Calculated properties

trigonal Hf$_5$S$_2$Se$_6$Te$_2$ [#156] / v2-sregTM / density of states within about 0.4 eV of the Fermi level: 0.201 states/eV per atom
monoclinic La$_2$Ti$_2$SiO$_9$ [#12] / SCAN / calculated smallest direct gap: 3.133 eV
orthorhombic Sc$_3$HfN$_4$ [#65] / TM / density of states within about 0.2 eV of the Fermi level: 0.141 states/eV per atom
cubic LaAlF$_6$ [#225], +2% uniaxial deformation along [110], cell otherwise fixed / PBEsol (remark: doubtful) / hole mass (harmonic mean over directions): 5.553 m_e
Hf2Ti2SnS10 [C2/m], +2.4% biaxial strain in the (100) plane / r2SCAN+D3(BJ) / longest distance from Ti to its first shell of neighbours: 2.504 Å / strain normal to the (100) plane: -1.473 %
Pd3Al [Fm-3m] / MEAM (force field) (remark: without LO-TO splitting) / highest zone-center phonon frequency: 239 cm⁻¹
orthorhombic AZTS [#40] / PBEsol / energy relative to the I-42m order: 8.558 meV/atom
tetragonal FeAu$_5$Ag$_2$ [#139] / LDA / volume: 16 Å³ per atom
monoclinic nickel thiogallate [#12] / GAM / calculated band gap: 0.2 eV [measured: NiGa2S4 (trigonal layered, P-3m1): optical gap 1.5 eV (single crystal, reflectance with Kramers-Kronig analysis)]
orthorhombic InGa$_2$BP$_4$ [#38] / GFN1-xTB (tight binding) / volume: 21 Å³ per atom
NbMoSeTe3 [P-6m2], -2.25% uniaxial strain along [1-100] / r2SCAN+rVV10 / lattice constant a: 3.506 Å / lattice constant c: 27.65 Å / density: 7.237 g/cm³ / mean distance to the nearest neighbour: 2.697 Å / shortest distance from Nb to its first shell of neighbours: 2.605 Å / longest distance from Nb to its first shell of neighbours: 2.783 Å
monoclinic SnMo$_2$Se$_4$Te$_2$ [#8] / r2SCAN+rVV10 / formation energy: -0.3 eV per atom
triclinic C$_{10}$H$_8$Cl$_2$CuI$_2$N$_2$ [#2], +1% [100] uniaxial strain / optB88-vdW / hole mass (harmonic mean over directions): 2.167 m_e / largest spin moment on one atom: 0.474 μB
InAl4PSb4 [I-4] / r2SCAN0 / calculated smallest direct gap: 2.882 eV
hexagonal YRu$_3$AlSn [#194], (0001) in-plane biaxial strain of +3.6%, no out-of-plane cell relaxation / MACE-MPA-0 (machine-learned potential) / energy relative to the unstrained cell: 37.28 meV/atom / mean in-plane stress, positive in tension: 8.110 GPa
triclinic C$_{10}$H$_6$Cl$_2$N$_2$S$_2$ [#2], under 4 GPa pressure / evGW0@r2SCAN / calculated smallest direct gap: 4.065 eV
TiMo3Ge8 [Pm] / MS-B86bl (remark: doubtful: it includes the strain energy of another functional's geometry) / formation energy: -0.2 eV per atom
NiAs-type vanadium(II) sulfide [#194] / r2SCAN+rVV10 / calculated band gap: 0.0 eV
orthorhombic SrLa$_3$Te$_4$ [#65] / PET-MAD-S 1.6 (machine-learned potential) (remark: without LO-TO splitting) / highest zone-center phonon frequency: 139 cm⁻¹
tetragonal Ca$_3$W$_2$N$_6$ [#139], +1% (001) biaxial strain / PET-OMat-S (machine-learned potential) / volume: 14 Å³ per atom
triclinic Ag$_5$PdAl [#1] / HSE06 / density of states within about 0.2 eV of the Fermi level: 0.228 states/eV per atom
cubic VMnFe$_4$ [#216] / optB88-vdW (remark: doubtful: it includes the strain energy of another functional's geometry) / formation energy: 0.0 eV per atom
monoclinic C$_2$H$_4$N$_2$Se$_2$ [#14] / r2SCAN+D3(BJ) (remark: doubtful) / hole mass (harmonic mean over directions): 1.276 m_e
TiNbCo4Ag2 [P-4m2] / TM / density of states within about 0.2 eV of the Fermi level: 0.481 states/eV per atom / spin polarisation near the Fermi level: -76.00 % / largest spin moment on one atom: 0.489 μB